We ran PBEsol on the sodium vanadium sulfide NaV2S4 (space group C2/m) and found that its theoretical band gap is 0.0 eV. We ran GW (G₀W₀@r2SCAN) on GaBr2O4(ClO2) (space group P1) and found that its theoretical band gap is 4.8 eV. We ran DD-RSH-CAM with spin-orbit coupling on mercuric fluorosilicate (space group R-3) and found that its theoretical band gap is 9.0 eV. When LiNbWO6 (space group P-421m) is calculated with HSE06, the theoretical band gap is 3.9 eV. We ran HSE06 on tin(II) bromide iodide (space group Imma) and found that its theoretical band gap is 1.5 eV. We ran HSE06 on BaB2S4 (space group P4/nbm) and found that its theoretical band gap is 3.4 eV. We ran HSE06 on CdIn2Te4 (space group I4/m) and found that its theoretical band gap is 1.2 eV. Experimentally, CdIn2Te4 (I-4) has a band gap of 1.27 eV (optical absorption). We ran an optimally tuned hybrid with spin-orbit coupling on the sodium lead oxide Na2Pb2O3 (space group I2_13) and found that its theoretical band gap is 1.5 eV. When WLi3O3N (space group Pc) is calculated with HSE06, the theoretical band gap is 4.0 eV. When the calcium magnesium tin phosphide CaMgSn2P4 (space group I-4) is calculated with r2SCAN, the theoretical band gap is 1.6 eV. We ran r2SCAN+rVV10 on the rubidium lead antimonide RbPbSb (space group Imm2) and found that its theoretical band gap is 0.4 eV. When Cs2LiBiBr6 (space group P-3m1) is calculated with HSE06, the theoretical band gap is 4.0 eV. When D03 triiron aluminide is calculated with r2SCAN, the theoretical band gap is 0.0 eV. Measurements on it find a band gap of 0 eV (metallic, no gap). When BaRhPdPt3 (space group P-6m2) is calculated with r2SCAN, the theoretical band gap is 0.0 eV. When diindium pentatelluride(I) is calculated with HSE06, the theoretical band gap is 1.4 eV. When TiPO3N (space group Ama2) is calculated with HSE06, the theoretical band gap is 2.7 eV.